Relaxed structures from a DFT study of Pd on Ta's site in Ta3N5 (Cmcm)

They can include metastable forms and reference structures, such as a clean host or a free molecule. Learned potentials proposed many of the starting structures, and made any amorphous part.

A periodic cell (N100PdTa59, charge -3), relaxed in r2SCAN:
160
Lattice="5.8084 -5.1308 10.2984 5.8084 -5.1308 -10.2984 13.553 5.1308 0" pbc="T T T"
Ta 15.497 -1.34 -9.679
N 13.57 -1.967 -9.546
N 5.806 -4.693 -9.11
Pd 5.806 -3.33 -7.72
Ta 9.721 -3.054 -7.724
Ta 13.57 -3.097 -7.724
N 11.648 -2.373 -7.724
N 15.491 -2.419 -7.723
N 9.667 -4.628 -6.379
N 13.552 -4.641 -6.379
N 15.501 0.504 -6.377
N 5.806 -4.696 -6.335
N 13.569 -1.968 -5.901
N 17.42 -1.979 -5.909
N 21.306 -1.977 -5.91
Ta 9.68 -6.473 -5.769
N 9.726 -1.976 -5.837
Ta 7.726 -1.399 -5.836
Ta 15.496 -1.34 -5.768
Ta 11.625 -1.361 -5.749
Ta 19.363 -1.369 -5.745
Ta 5.807 -3.756 -4.584
Ta 13.561 -3.758 -4.532
Ta 17.423 -3.762 -4.536
Ta 9.684 -3.739 -4.537
Ta 15.487 1.397 -4.534
N 11.635 -3.166 -4.37
N 15.494 -3.161 -4.385
N 19.363 -3.181 -4.38
N 3.873 -3.147 -4.395
N 7.744 -3.149 -4.397
N 13.537 1.968 -4.368
N 9.695 -5.607 -3.93
N 13.559 -5.61 -3.928
N 7.762 -0.481 -3.912
N 11.632 -0.476 -3.91
N 15.481 -0.477 -3.925
N 19.362 -0.486 -3.909
N 11.618 -7.811 -2.585
Ta 9.692 -7.134 -2.564
Ta 13.554 -7.141 -2.558
N 5.81 -2.681 -2.563
N 9.682 -2.691 -2.579
N 13.558 -2.691 -2.576
N 17.419 -2.698 -2.58
N 21.299 -2.696 -2.576
Ta 3.884 -2.003 -2.584
Ta 7.746 -2.011 -2.59
Ta 11.622 -2.025 -2.566
Ta 15.487 -2.011 -2.581
Ta 19.36 -2.015 -2.585
N 11.611 2.434 -2.568
N 15.491 2.436 -2.572
Ta 13.552 3.116 -2.561
N 9.658 -5.609 -1.238
N 13.573 -5.611 -1.237
N 17.44 -5.607 -1.238
N 21.291 -5.608 -1.223
N 3.886 -0.476 -1.218
N 7.753 -0.479 -1.221
N 11.615 -0.484 -1.223
N 15.496 -0.479 -1.227
N 19.34 -0.47 -1.235
N 9.681 -8.277 -0.753
N 13.552 -8.28 -0.752
N 3.874 -3.157 -0.758
N 7.747 -3.157 -0.756
N 11.617 -3.167 -0.761
N 15.483 -3.161 -0.765
N 19.345 -3.164 -0.779
N 13.554 1.95 -0.768
N 9.685 1.969 -0.763
Ta 11.615 -8.885 -0.564
Ta 9.675 -3.788 -0.619
Ta 13.554 -3.791 -0.618
Ta 17.42 -3.758 -0.623
Ta 5.808 -3.75 -0.627
Ta 21.295 -3.734 -0.615
Ta 7.753 1.372 -0.617
Ta 11.614 1.369 -0.613
Ta 15.501 1.375 -0.616
Ta 17.434 -6.492 0.601
Ta 7.749 -1.364 0.616
Ta 11.614 -1.371 0.617
Ta 15.481 -1.367 0.611
Ta 19.351 -1.357 0.601
Ta 3.872 -1.342 0.621
Ta 13.555 3.764 0.6
N 15.535 -7.107 0.688
Ta 9.697 -6.528 0.686
Ta 13.534 -6.53 0.687
N 21.25 -1.978 0.683
N 11.615 -7.092 0.754
N 5.808 -1.956 0.762
N 9.68 -1.952 0.764
N 13.551 -1.954 0.764
N 17.412 -1.975 0.752
N 11.613 3.152 0.761
N 15.498 3.154 0.762
N 5.805 -4.638 1.223
N 9.69 -4.631 1.22
N 13.542 -4.633 1.221
N 17.429 -4.641 1.224
N 21.31 -4.627 1.229
N 3.86 0.503 1.23
N 7.742 0.49 1.23
N 11.607 0.48 1.228
N 15.499 0.481 1.227
N 9.436 -7.272 2.574
N 13.791 -7.28 2.575
Ta 5.801 -3.107 2.575
Ta 9.677 -3.114 2.575
Ta 13.545 -3.115 2.575
Ta 17.412 -3.105 2.575
Ta 21.253 -3.054 2.574
N 3.877 -2.425 2.575
N 7.744 -2.428 2.575
N 11.615 -2.428 2.575
N 15.485 -2.432 2.575
N 19.331 -2.373 2.575
Ta 11.621 2.021 2.575
Ta 15.486 2.021 2.575
N 13.555 2.656 2.575
N 5.805 -4.638 3.927
N 9.689 -4.631 3.929
N 13.544 -4.634 3.929
N 17.43 -4.641 3.926
N 11.607 0.48 3.922
N 15.499 0.481 3.923
N 11.615 -7.095 4.391
N 5.808 -1.956 4.388
N 9.68 -1.952 4.385
N 13.55 -1.954 4.386
N 17.412 -1.975 4.398
Ta 9.697 -6.528 4.464
N 21.25 -1.978 4.466
Ta 7.749 -1.364 4.534
Ta 11.613 -1.371 4.533
Ta 15.48 -1.367 4.539
Ta 19.351 -1.357 4.55
Ta 9.677 -3.788 5.768
Ta 13.555 -3.791 5.767
Ta 17.422 -3.758 5.773
Ta 5.809 -3.749 5.777
Ta 15.502 1.375 5.766
N 3.874 -3.157 5.908
N 7.748 -3.158 5.906
N 11.617 -3.167 5.912
N 15.484 -3.161 5.916
N 9.66 -5.609 6.387
N 11.614 -0.484 6.373
N 15.495 -0.479 6.377
N 19.34 -0.469 6.385
N 9.682 -2.692 7.728
N 13.558 -2.691 7.726
Ta 11.622 -2.024 7.716
Ta 15.488 -2.012 7.732
N 19.362 -0.485 9.06
N 11.635 -3.166 9.52
Ta 9.684 -3.739 9.685

A periodic cell (N100PdTa59, charge -1), relaxed in r2SCAN with forces of up to 0.10 eV/Å left:
160
Lattice="5.8084 -5.1308 10.2984 5.8084 -5.1308 -10.2984 13.553 5.1308 0" pbc="T T T"
Ta 15.493 -1.378 -9.686
N 13.56 -1.982 -9.543
N 5.809 -4.634 -9.111
Ta 9.699 -3.148 -7.725
Ta 13.556 -3.119 -7.725
N 11.637 -2.425 -7.725
N 15.492 -2.434 -7.725
N 9.698 -4.663 -6.367
N 13.554 -4.655 -6.373
N 15.476 0.469 -6.369
N 5.81 -4.633 -6.337
N 9.702 -1.983 -5.907
N 13.56 -1.982 -5.906
N 17.425 -1.975 -5.912
N 21.302 -1.974 -5.912
Ta 9.682 -6.509 -5.756
Ta 7.749 -1.392 -5.813
Ta 11.623 -1.375 -5.768
Ta 15.492 -1.378 -5.761
Ta 19.363 -1.342 -5.78
Ta 5.809 -3.774 -4.539
Ta 9.683 -3.763 -4.529
Ta 13.557 -3.769 -4.529
Ta 17.432 -3.764 -4.536
Ta 15.489 1.368 -4.531
N 3.872 -3.155 -4.401
N 7.746 -3.155 -4.399
N 11.622 -3.168 -4.383
N 15.494 -3.169 -4.385
N 19.364 -3.157 -4.392
N 13.55 1.963 -4.385
N 9.674 -5.615 -3.916
N 13.557 -5.617 -3.918
N 7.728 -0.495 -3.939
N 11.622 -0.489 -3.922
N 15.498 -0.487 -3.92
N 19.362 -0.482 -3.917
N 11.617 -7.824 -2.581
Ta 13.556 -7.152 -2.562
Ta 9.687 -7.149 -2.56
N 5.809 -2.694 -2.568
N 9.682 -2.703 -2.577
N 13.555 -2.705 -2.574
N 17.425 -2.707 -2.575
N 21.297 -2.705 -2.572
Ta 3.879 -2.018 -2.587
Ta 7.748 -2.022 -2.586
Ta 11.622 -2.026 -2.571
Ta 15.492 -2.023 -2.573
Ta 19.364 -2.023 -2.574
N 11.617 2.424 -2.574
N 15.489 2.426 -2.577
Ta 13.556 3.109 -2.573
N 9.699 -5.623 -1.212
N 13.539 -5.626 -1.211
N 17.432 -5.62 -1.228
N 21.308 -5.618 -1.23
N 3.867 -0.484 -1.233
N 7.75 -0.487 -1.232
N 11.624 -0.487 -1.225
N 15.488 -0.485 -1.226
N 19.358 -0.485 -1.228
N 13.555 -8.287 -0.751
N 3.872 -3.166 -0.766
N 7.746 -3.168 -0.765
N 11.617 -3.17 -0.759
N 15.488 -3.168 -0.763
N 19.358 -3.168 -0.764
N 9.686 1.962 -0.765
N 13.555 1.973 -0.758
N 9.679 -8.286 -0.749
Ta 11.617 -8.902 -0.61
Ta 5.808 -3.764 -0.621
Ta 9.68 -3.778 -0.614
Ta 13.553 -3.779 -0.612
Ta 17.423 -3.77 -0.62
Ta 21.296 -3.763 -0.619
Ta 7.748 1.362 -0.621
Ta 11.623 1.366 -0.614
Ta 15.488 1.369 -0.616
Ta 17.432 -6.506 0.619
Ta 3.875 -1.378 0.608
Ta 7.749 -1.375 0.612
Ta 11.617 -1.373 0.619
Ta 15.485 -1.371 0.616
Ta 19.354 -1.373 0.618
Ta 13.556 3.789 0.631
Ta 9.677 -6.524 0.668
Ta 13.559 -6.524 0.665
N 11.617 -7.07 0.828
N 15.511 -7.114 0.756
N 5.812 -1.976 0.757
N 9.682 -1.969 0.759
N 13.552 -1.971 0.759
N 17.417 -1.978 0.755
N 21.274 -1.982 0.755
N 11.617 3.156 0.762
N 15.495 3.157 0.762
N 17.426 -4.652 1.225
N 21.282 -4.661 1.219
N 5.805 -4.65 1.224
N 9.651 -4.646 1.228
N 13.577 -4.648 1.229
N 3.888 0.468 1.217
N 7.744 0.476 1.224
N 11.617 0.479 1.227
N 15.486 0.48 1.226
Pd 11.617 -8.288 2.574
N 9.609 -7.551 2.573
N 13.623 -7.561 2.573
Ta 5.806 -3.115 2.574
Ta 9.673 -3.117 2.574
Ta 13.553 -3.118 2.574
Ta 17.418 -3.116 2.574
Ta 21.274 -3.144 2.574
N 3.876 -2.434 2.574
N 7.742 -2.425 2.574
N 11.617 -2.435 2.574
N 15.489 -2.424 2.574
N 19.343 -2.42 2.574
Ta 11.617 2.018 2.574
Ta 15.488 2.02 2.574
N 13.556 2.697 2.575
N 17.428 -4.652 3.924
N 5.807 -4.65 3.925
N 9.652 -4.646 3.921
N 13.581 -4.647 3.92
N 11.619 0.479 3.922
N 15.488 0.48 3.923
N 11.617 -7.068 4.316
N 5.811 -1.976 4.392
N 9.681 -1.97 4.391
N 13.551 -1.971 4.39
N 17.417 -1.977 4.394
N 21.275 -1.982 4.393
Ta 9.676 -6.523 4.483
Ta 7.747 -1.375 4.538
Ta 11.617 -1.373 4.53
Ta 15.485 -1.371 4.533
Ta 19.354 -1.373 4.532
Ta 5.809 -3.764 5.77
Ta 9.681 -3.777 5.762
Ta 13.554 -3.779 5.761
Ta 17.425 -3.77 5.768
Ta 15.489 1.369 5.764
N 3.872 -3.166 5.915
N 7.746 -3.168 5.915
N 11.618 -3.171 5.908
N 15.489 -3.168 5.912
N 9.698 -5.624 6.361
N 11.623 -0.487 6.374
N 15.486 -0.485 6.375
N 19.357 -0.485 6.378
N 9.682 -2.703 7.726
N 13.555 -2.706 7.724
Ta 11.622 -2.026 7.72
Ta 15.493 -2.023 7.723
N 19.363 -0.482 9.067
N 11.622 -3.168 9.532
Ta 9.682 -3.762 9.677

A periodic cell (N100PdTa59, charge +1, atomic moments summing to 1.4 μB), relaxed in r2SCAN with forces of up to 0.52 eV/Å left:
160
Lattice="5.8084 -5.1308 10.2984 5.8084 -5.1308 -10.2984 13.553 5.1308 0" pbc="T T T"
Ta 15.482 -1.36 -9.662
N 13.552 -1.971 -9.537
N 5.807 -5.016 -8.351
Ta 9.684 -3.081 -7.721
Ta 13.548 -3.107 -7.72
N 11.614 -2.403 -7.72
N 15.467 -2.417 -7.72
N 5.808 -5.06 -7.125
N 9.682 -4.631 -6.383
N 13.55 -4.646 -6.378
N 15.488 0.505 -6.372
N 9.701 -1.977 -5.862
N 13.553 -1.97 -5.904
N 17.404 -1.984 -5.93
N 21.322 -1.981 -5.931
Ta 9.687 -6.486 -5.787
Ta 7.757 -1.385 -5.789
Ta 11.626 -1.361 -5.756
Ta 15.484 -1.359 -5.778
N 5.802 -2.071 -5.688
Ta 19.36 -1.478 -5.745
Ta 13.561 -3.755 -4.539
Ta 17.408 -3.771 -4.542
Ta 9.705 -3.747 -4.536
Ta 15.47 1.375 -4.519
N 11.638 -3.156 -4.371
N 15.492 -3.158 -4.389
N 19.361 -3.133 -4.44
Ta 5.809 -3.589 -4.279
N 3.828 -3.181 -4.324
N 7.783 -3.182 -4.339
N 13.54 2.008 -4.328
N 19.35 -0.416 -4.09
N 9.696 -5.607 -3.943
N 13.588 -5.606 -3.936
N 7.812 -0.481 -3.908
N 11.639 -0.476 -3.914
N 15.456 -0.482 -3.928
N 11.62 -7.771 -2.585
Ta 9.596 -7.099 -2.594
Ta 13.65 -7.11 -2.586
N 9.716 -2.68 -2.557
N 13.571 -2.704 -2.57
N 17.431 -2.678 -2.601
N 21.255 -2.656 -2.612
N 5.812 -2.64 -2.555
Ta 7.836 -1.981 -2.553
Ta 11.654 -2.012 -2.564
Ta 15.492 -2.007 -2.581
Ta 19.335 -1.955 -2.579
Ta 13.529 3.179 -2.565
Ta 3.794 -1.97 -2.547
N 11.624 2.455 -2.54
N 15.449 2.479 -2.528
N 19.349 -0.445 -1.262
N 9.614 -5.605 -1.237
N 13.626 -5.611 -1.234
N 17.448 -5.607 -1.228
N 21.266 -5.613 -1.213
N 3.889 -0.478 -1.197
N 7.781 -0.476 -1.206
N 11.642 -0.485 -1.22
N 15.491 -0.477 -1.228
Ta 11.617 -8.721 -0.864
N 9.636 -8.313 -0.816
N 13.592 -8.313 -0.802
N 3.881 -3.163 -0.761
N 7.753 -3.158 -0.76
N 11.632 -3.174 -0.757
N 15.503 -3.155 -0.765
N 19.348 -3.123 -0.814
N 9.682 1.972 -0.753
N 13.552 1.993 -0.704
Ta 9.691 -3.775 -0.612
Ta 13.568 -3.777 -0.619
Ta 17.427 -3.76 -0.623
Ta 21.277 -3.757 -0.621
Ta 5.82 -3.741 -0.571
Ta 7.751 1.375 -0.604
Ta 11.591 1.357 -0.603
Ta 15.517 1.358 -0.599
N 11.612 -7.196 0.543
Ta 9.664 -6.515 0.645
Ta 13.566 -6.515 0.649
Ta 17.434 -6.492 0.614
Ta 3.881 -1.357 0.647
Ta 7.764 -1.366 0.634
Ta 11.626 -1.387 0.621
Ta 15.497 -1.385 0.616
Ta 19.358 -1.374 0.599
Ta 13.552 3.623 0.595
N 15.51 -7.108 0.72
N 21.273 -1.98 0.711
N 5.822 -1.968 0.768
N 9.691 -1.98 0.768
N 13.565 -1.976 0.768
N 17.435 -1.976 0.757
N 11.594 3.145 0.786
N 15.515 3.148 0.788
N 9.711 -4.658 1.225
N 13.538 -4.656 1.224
N 5.818 -4.649 1.223
N 17.442 -4.639 1.222
N 21.294 -4.627 1.23
N 3.874 0.499 1.242
N 7.742 0.484 1.236
N 11.575 0.462 1.224
N 15.534 0.464 1.224
N 9.58 -7.367 2.578
Pd 11.611 -7.368 2.578
N 13.641 -7.381 2.578
Ta 5.818 -3.111 2.58
Ta 9.694 -3.123 2.578
Ta 13.559 -3.123 2.578
Ta 17.432 -3.111 2.578
Ta 21.29 -3.086 2.578
N 3.901 -2.423 2.579
N 7.757 -2.436 2.578
N 11.628 -2.444 2.578
N 15.504 -2.44 2.578
N 19.368 -2.388 2.579
Ta 11.6 1.983 2.58
Ta 15.499 1.985 2.579
N 13.553 2.499 2.571
N 9.708 -4.658 3.932
N 13.54 -4.657 3.932
N 5.816 -4.649 3.935
N 17.443 -4.638 3.935
N 11.579 0.462 3.931
N 15.533 0.464 3.932
N 5.821 -1.968 4.39
N 9.691 -1.978 4.387
N 13.565 -1.976 4.388
N 17.435 -1.975 4.399
N 21.272 -1.98 4.445
Ta 9.662 -6.516 4.513
Ta 7.763 -1.365 4.524
Ta 11.626 -1.387 4.537
Ta 15.496 -1.384 4.542
Ta 19.357 -1.37 4.559
Ta 5.819 -3.736 5.731
Ta 9.691 -3.775 5.767
Ta 13.568 -3.778 5.775
Ta 17.428 -3.759 5.779
Ta 15.512 1.362 5.753
N 3.879 -3.161 5.918
N 7.754 -3.157 5.917
N 11.632 -3.173 5.912
N 15.503 -3.155 5.921
N 9.616 -5.606 6.394
N 11.644 -0.483 6.376
N 15.49 -0.476 6.383
N 19.348 -0.443 6.42
N 9.719 -2.682 7.714
N 13.571 -2.705 7.726
Ta 11.656 -2.011 7.72
Ta 15.492 -2.005 7.736
N 19.35 -0.419 9.254
N 11.638 -3.156 9.528
Ta 9.705 -3.747 9.693

A periodic cell (N100PdTa59, charge +3), relaxed in r2SCAN with forces of up to 0.22 eV/Å left:
160
Lattice="5.8084 -5.1308 10.2984 5.8084 -5.1308 -10.2984 13.553 5.1308 0" pbc="T T T"
Ta 15.468 -1.346 -9.674
N 13.548 -1.963 -9.543
N 5.81 -5.061 -8.276
Ta 9.687 -3.063 -7.727
Ta 13.54 -3.102 -7.73
N 11.61 -2.389 -7.73
N 15.463 -2.422 -7.731
N 5.806 -4.578 -7.258
N 9.679 -4.618 -6.397
N 13.544 -4.641 -6.389
N 15.5 0.518 -6.382
N 17.402 -1.938 -5.957
N 21.329 -1.932 -5.961
N 9.705 -1.972 -5.864
N 13.55 -1.965 -5.918
Ta 9.705 -6.467 -5.802
Ta 7.766 -1.371 -5.782
Ta 11.626 -1.35 -5.765
Ta 15.469 -1.344 -5.787
N 5.806 -2.052 -5.664
Ta 19.362 -1.696 -5.654
Ta 13.548 -3.753 -4.553
Ta 17.353 -3.798 -4.53
Ta 9.705 -3.736 -4.544
Ta 15.477 1.382 -4.528
N 15.484 -3.152 -4.413
N 19.365 -3.183 -4.449
N 11.637 -3.149 -4.383
N 3.834 -3.181 -4.325
N 7.78 -3.179 -4.344
N 13.541 2.019 -4.342
Ta 5.813 -3.588 -4.248
N 19.354 -0.426 -4.16
N 9.713 -5.603 -3.962
N 13.595 -5.602 -3.95
N 7.834 -0.468 -3.909
N 11.647 -0.468 -3.921
N 15.438 -0.477 -3.94
N 11.622 -7.764 -2.612
Ta 9.6 -7.079 -2.604
Ta 13.651 -7.1 -2.602
N 9.723 -2.678 -2.569
N 13.577 -2.704 -2.581
N 17.436 -2.669 -2.627
N 21.258 -2.634 -2.639
Ta 7.851 -1.97 -2.556
Ta 11.66 -2.014 -2.582
Ta 15.494 -2.002 -2.591
Ta 3.788 -1.949 -2.557
Ta 13.524 3.196 -2.621
N 5.817 -2.634 -2.54
Ta 19.337 -1.928 -2.538
N 11.62 2.46 -2.542
N 15.448 2.498 -2.531
N 19.35 -0.433 -1.273
N 9.614 -5.602 -1.244
N 13.628 -5.606 -1.243
N 17.451 -5.598 -1.24
N 21.248 -5.607 -1.223
N 3.909 -0.47 -1.199
N 7.783 -0.472 -1.209
N 11.62 -0.488 -1.234
N 15.524 -0.481 -1.244
Ta 11.62 -8.731 -0.907
N 9.643 -8.315 -0.833
N 13.582 -8.317 -0.814
N 3.89 -3.157 -0.768
N 7.769 -3.154 -0.766
N 11.639 -3.16 -0.764
N 15.508 -3.142 -0.769
N 19.353 -3.114 -0.825
N 9.672 1.978 -0.753
N 13.555 1.932 -0.732
Ta 9.703 -3.767 -0.614
Ta 13.571 -3.771 -0.629
Ta 17.428 -3.756 -0.63
Ta 21.285 -3.75 -0.631
Ta 5.841 -3.713 -0.574
Ta 11.549 1.332 -0.636
Ta 15.569 1.335 -0.629
Ta 7.738 1.378 -0.609
N 11.613 -7.244 0.549
Ta 13.552 3.436 0.493
Ta 9.667 -6.518 0.622
Ta 13.566 -6.515 0.627
Ta 17.431 -6.484 0.605
Ta 7.777 -1.359 0.63
Ta 11.633 -1.388 0.619
Ta 15.502 -1.389 0.618
Ta 19.362 -1.366 0.601
Ta 3.894 -1.335 0.64
N 15.505 -7.102 0.709
N 21.278 -1.976 0.702
N 5.832 -1.969 0.756
N 9.7 -1.978 0.762
N 13.571 -1.966 0.761
N 17.442 -1.969 0.752
N 11.591 3.182 0.785
N 15.522 3.19 0.788
N 9.742 -4.662 1.214
N 13.523 -4.655 1.213
N 5.829 -4.643 1.213
N 17.442 -4.63 1.21
N 21.31 -4.615 1.22
N 3.865 0.512 1.238
N 7.738 0.489 1.228
N 11.572 0.476 1.206
N 15.545 0.48 1.204
N 9.585 -7.358 2.575
Pd 11.613 -7.357 2.602
N 13.641 -7.36 2.576
Ta 5.835 -3.11 2.567
Ta 9.701 -3.126 2.569
Ta 13.559 -3.125 2.568
Ta 17.435 -3.107 2.568
Ta 21.297 -3.074 2.572
N 3.911 -2.43 2.567
N 7.768 -2.438 2.568
N 11.635 -2.429 2.569
N 15.506 -2.428 2.568
N 19.373 -2.373 2.57
Ta 11.572 1.99 2.567
Ta 15.536 1.995 2.568
N 13.557 2.575 2.569
N 9.725 -4.655 3.925
N 5.834 -4.647 3.922
N 13.534 -4.647 3.929
N 17.436 -4.629 3.925
N 11.571 0.479 3.928
N 15.55 0.482 3.93
N 5.831 -1.966 4.377
N 9.698 -1.976 4.372
N 13.569 -1.961 4.374
N 17.437 -1.971 4.385
N 21.273 -1.978 4.441
Ta 9.661 -6.505 4.519
Ta 7.773 -1.358 4.508
Ta 11.631 -1.387 4.517
Ta 15.499 -1.387 4.519
Ta 19.359 -1.372 4.532
Ta 5.842 -3.722 5.705
Ta 9.698 -3.761 5.757
Ta 13.57 -3.766 5.773
Ta 17.424 -3.755 5.767
Ta 15.579 1.337 5.762
N 3.895 -3.157 5.898
N 7.763 -3.15 5.903
N 11.636 -3.155 5.902
N 15.505 -3.136 5.907
N 9.601 -5.594 6.388
N 11.625 -0.483 6.373
N 15.518 -0.475 6.38
N 19.344 -0.432 6.41
N 9.716 -2.677 7.707
N 13.571 -2.702 7.719
Ta 11.654 -2.012 7.721
Ta 15.49 -2.002 7.731
N 19.351 -0.437 9.283
N 11.633 -3.146 9.523
Ta 9.7 -3.737 9.683

A periodic cell (N100PdTa59, charge -2, atomic moments summing to 0.9 μB), relaxed in r2SCAN with forces of up to 0.16 eV/Å left:
160
Lattice="5.8084 -5.1308 10.2984 5.8084 -5.1308 -10.2984 13.553 5.1308 0" pbc="T T T"
Ta 15.494 -1.358 -9.681
N 13.565 -1.974 -9.544
N 5.808 -4.665 -9.111
Ta 9.708 -3.097 -7.724
Ta 13.56 -3.109 -7.724
N 11.641 -2.396 -7.724
N 15.49 -2.424 -7.723
N 9.679 -4.643 -6.374
N 13.551 -4.649 -6.376
N 15.489 0.489 -6.374
N 5.809 -4.665 -6.336
N 9.71 -1.977 -5.874
N 13.564 -1.975 -5.903
N 17.423 -1.976 -5.911
N 21.301 -1.974 -5.911
Ta 9.679 -6.49 -5.764
Ta 7.736 -1.396 -5.823
Ta 11.622 -1.37 -5.759
Ta 15.493 -1.358 -5.765
Ta 19.362 -1.356 -5.759
Ta 5.808 -3.76 -4.56
Ta 9.684 -3.753 -4.532
Ta 13.558 -3.763 -4.53
Ta 17.427 -3.762 -4.536
Ta 15.487 1.381 -4.533
N 7.745 -3.151 -4.397
N 11.628 -3.166 -4.376
N 15.493 -3.163 -4.385
N 19.363 -3.169 -4.386
N 3.871 -3.149 -4.397
N 13.543 1.967 -4.377
N 9.681 -5.61 -3.924
N 13.559 -5.614 -3.925
N 7.743 -0.492 -3.924
N 11.627 -0.483 -3.916
N 15.491 -0.48 -3.922
N 19.361 -0.483 -3.915
N 11.618 -7.82 -2.579
Ta 9.689 -7.14 -2.562
Ta 13.556 -7.147 -2.561
N 5.809 -2.689 -2.569
N 9.683 -2.699 -2.575
N 13.557 -2.699 -2.573
N 17.424 -2.701 -2.577
N 21.298 -2.699 -2.574
Ta 3.881 -2.01 -2.585
Ta 7.747 -2.016 -2.587
Ta 11.622 -2.025 -2.568
Ta 15.491 -2.017 -2.575
Ta 19.363 -2.017 -2.579
N 11.616 2.43 -2.571
N 15.49 2.433 -2.574
Ta 13.555 3.114 -2.569
N 9.683 -5.621 -1.225
N 13.552 -5.623 -1.224
N 17.436 -5.614 -1.232
N 21.301 -5.611 -1.226
N 3.874 -0.479 -1.224
N 7.753 -0.484 -1.224
N 11.619 -0.485 -1.222
N 15.492 -0.481 -1.225
N 19.35 -0.477 -1.23
N 9.679 -8.28 -0.751
N 13.553 -8.282 -0.751
N 3.874 -3.16 -0.761
N 7.749 -3.164 -0.76
N 11.617 -3.171 -0.759
N 15.483 -3.166 -0.764
N 19.351 -3.164 -0.77
N 9.684 1.968 -0.763
N 13.554 1.963 -0.761
Ta 11.616 -8.891 -0.589
Ta 5.81 -3.755 -0.623
Ta 9.679 -3.789 -0.614
Ta 13.552 -3.79 -0.614
Ta 17.421 -3.763 -0.622
Ta 21.294 -3.749 -0.617
Ta 7.749 1.368 -0.62
Ta 11.618 1.369 -0.613
Ta 15.495 1.374 -0.616
Ta 17.432 -6.5 0.611
Ta 3.872 -1.359 0.616
Ta 7.748 -1.371 0.615
Ta 11.616 -1.374 0.619
Ta 15.484 -1.37 0.616
Ta 19.354 -1.364 0.612
Ta 13.554 3.775 0.612
N 15.519 -7.108 0.725
Ta 9.687 -6.526 0.677
Ta 13.544 -6.527 0.676
N 21.265 -1.978 0.723
N 11.615 -7.089 0.782
N 5.808 -1.965 0.759
N 9.681 -1.965 0.762
N 13.551 -1.966 0.762
N 17.415 -1.977 0.754
N 11.616 3.155 0.762
N 15.493 3.157 0.762
N 5.805 -4.643 1.224
N 9.67 -4.645 1.227
N 13.559 -4.646 1.228
N 17.428 -4.647 1.225
N 21.297 -4.642 1.225
N 3.871 0.488 1.226
N 7.742 0.482 1.227
N 11.611 0.478 1.228
N 15.493 0.481 1.226
Pd 11.617 -8.382 2.575
N 9.523 -7.413 2.575
N 13.703 -7.42 2.575
Ta 5.803 -3.11 2.575
Ta 9.673 -3.119 2.575
Ta 13.548 -3.119 2.575
Ta 17.414 -3.111 2.575
Ta 21.263 -3.095 2.575
N 3.876 -2.428 2.575
N 7.743 -2.429 2.575
N 11.614 -2.437 2.575
N 15.484 -2.429 2.575
N 19.334 -2.394 2.575
Ta 11.618 2.019 2.575
Ta 15.485 2.021 2.574
N 13.553 2.678 2.575
N 5.806 -4.643 3.926
N 9.67 -4.644 3.923
N 13.56 -4.646 3.922
N 17.429 -4.647 3.926
N 11.611 0.478 3.922
N 15.493 0.481 3.923
N 11.615 -7.09 4.367
N 5.807 -1.965 4.39
N 9.68 -1.965 4.388
N 13.551 -1.966 4.388
N 17.415 -1.977 4.396
N 21.265 -1.978 4.427
Ta 9.686 -6.525 4.474
Ta 7.747 -1.371 4.535
Ta 11.615 -1.374 4.532
Ta 15.483 -1.37 4.535
Ta 19.353 -1.364 4.539
Ta 5.811 -3.755 5.772
Ta 9.68 -3.788 5.764
Ta 13.553 -3.79 5.763
Ta 17.422 -3.763 5.771
Ta 15.495 1.374 5.765
N 3.874 -3.16 5.911
N 7.75 -3.164 5.911
N 11.618 -3.17 5.909
N 15.484 -3.166 5.915
N 9.683 -5.62 6.374
N 11.618 -0.485 6.372
N 15.491 -0.481 6.375
N 19.349 -0.476 6.38
N 9.683 -2.698 7.725
N 13.557 -2.699 7.724
Ta 11.622 -2.025 7.718
Ta 15.491 -2.017 7.726
N 19.361 -0.483 9.065
N 11.627 -3.166 9.527
Ta 9.683 -3.752 9.681
